Computed values

[GGA-PBE] HfMoO5 [#31], under uniaxial strain of +1.2% in the [010] direction: unit cell dimension a = 3.855 Å, lattice constant b = 4.017 Å, cell parameter along the c axis = 13.21 Å, ρ = 5.754 g cm⁻³, avg. NN distance r_NN = 1.892 Å, minimum first-shell distance around Mo = 1.721 Å
[PBE+D3(BJ)] ZrSnS3Se [#156]: volume = 22.7 A^3/atom
[GGA-PBEsol] CuIn2GeO6 [#187], +1.2% (0001) biaxial strain: electronic density of states near the Fermi level (within about 0.2 eV) = 0.132 states/eV per atom, spin polarisation of the electronic states near the Fermi level = 19.81 %, maximum local spin moment = 0.617 μ_B, strain energy per atom = 1.940 meV/atom, average in-plane stress (tensile positive) = 2.390 GPa
[MACE-MPA-0 (machine-learned potential)] HfZrS2Se2, freestanding sheet, biaxial strain ε_∥ = +1%: strain energy per atom = 1.925 meV/atom, mean in-plane 2D stress (positive = tensile) = 0.749 N/m
[GGA-PBEsol] CsAsBr4 [#65]: min. optical phonon freq. at Γ (imag. as negative) = -79.27 cm⁻¹, mean electronic dielectric constant ε_∞ = 4.028, direction-averaged n(0) = 2.007
[r²SCAN] Hf2GeSiO8 [#82] (remark: doubtful): direction-averaged hole mass m_h (harmonic mean) = 1.512 m_e
[PET-OMat-S (machine-learned potential)] TaNbMoSi6 [P2]: volume = 14.3 A^3/atom
[GLLB-SC] delafossite CuTaN2 [R-3m], +1.6% biaxial strain in the (10-10) plane, other dimensions held: calculated electronic band gap = 1.74 eV; vs experiment: unstrained CuTaN2 (delafossite, R-3m): band gap 1.5 eV (powder, diffuse reflectance)
[GGA-PBEsol] Y2ScBN4 [#10]: volume = 11.9 A^3/atom
[PBEsol+U] Ba4AlFeNb2O12 [#38], uniaxial ε_[010] = +4.5%, ε_⊥ = 0: maximum local spin moment = 4.209 μ_B
[SCAN] CsFeMo2O8 [#164] (remark: doubtful): electron band mass = 1.38 m_e
[LDA] WVSiN [#25] (remark: doubtful): volume = 11.8 A^3/atom
[GGA-PBEsol] YSc6InN8 [C2/m], +3% biaxial strain in the (001) plane: direction-averaged hole mass m_h (harmonic mean) = 0.377 m_e, strain energy per atom = 25.09 meV/atom, average in-plane stress (tensile positive) = 10.87 GPa
[LAK] ordered Zr0.5Hf0.5S2 [#166] (remark: doubtful: it includes the strain energy of another functional's geometry): formation energy per atom = -1.46 eV per atom
[GGA-PBE] CoNiO2 [#166], -2.4% (11-20) biaxial strain: unit cell dimension a = 2.887 Å, cell parameter along the c axis = 14.78 Å, ρ = 6.791 g cm⁻³, avg. NN distance r_NN = 2.050 Å, minimum first-shell distance around Co = 2.047 Å, largest Co–ligand distance in the first coordination shell = 2.135 Å
[r²SCAN] AlGaAsP [#25], -1.2% (010) biaxial strain: volume = 21.2 A^3/atom